Calculated properties

| Compound | Symmetry | System | Theory | Calculated electronic band gap [eV] | experiment |
|---|---|---|---|---|---|
| O3-NaTiO2 | R-3m | - | PBEsol | 0.00 | - |
| α-germanium monotelluride | R3m | +1.5% biaxial strain in the (0001) plane | PBE0@PBE | 1.38 | unstrained GeTe (distorted rock salt, R3m): band gap = 0.6 eV |
| Ta3Ni | Pm-3m | on the lattice of Mo3Ni | LDA | 0.00 | - |
| zinc-blende BeSe | F-43m | at 6 GPa | HSE06@PBE | 3.30 | BeSe (F-43m) at ambient pressure: band gap = 4.0 eV |
| InBAs2 | R3m | on the lattice of GaBAs2 | LAK | 0.00 | - |
| rhombohedral lanthanum oxyfluoride | R-3m | - | PBEsol | 4.24 | - |
| fcc Ir | Fm-3m | +1.5% biaxial strain in the (001) plane | WC | 0.00 | unstrained Ir (fcc, Fm-3m): band gap = 0 eV (a metal, no gap) |
| InAlSb2 | P-4m2 | - | GW (G0W0@PBE) | 1.09 | - |
| strontium sulphide (SrS) | Fm-3m | on the lattice of BaS | PBE+D3(BJ) | 2.74 | unstrained SrS (face-centred cubic, Fm-3m): band gap = 4.3 eV |
| Ti2NbCN2 | I4/mmm | on the lattice of Ti2VCN2 | PBEsol | 0.00 | - |
| TaCo2Ag | P4/mmm | - | LDA | 0.00 | - |
| hexagonal InGaO3 | P63/mmc | -1.6% uniaxial strain along [0001] | PBEsol | 1.52 | unstrained InGaO3 (β-Ga2O3 type, C2/m): band gap = 3.3 eV (approximate) |
| MgNi2Sn | Fm-3m | - | SCAN | 0.00 | - |
| ordered In0.5Sc0.5N | P3m1 | - | r2SCAN | 1.79 | - |
| CaBe2P2 | P-3m1 | on the lattice of CaBe2As2 | GW (G0W0@PBE) | 1.73 | - |
| ordered Na0.75Li0.25I | Pm-3m | - | HSE06@PBE | 4.72 | - |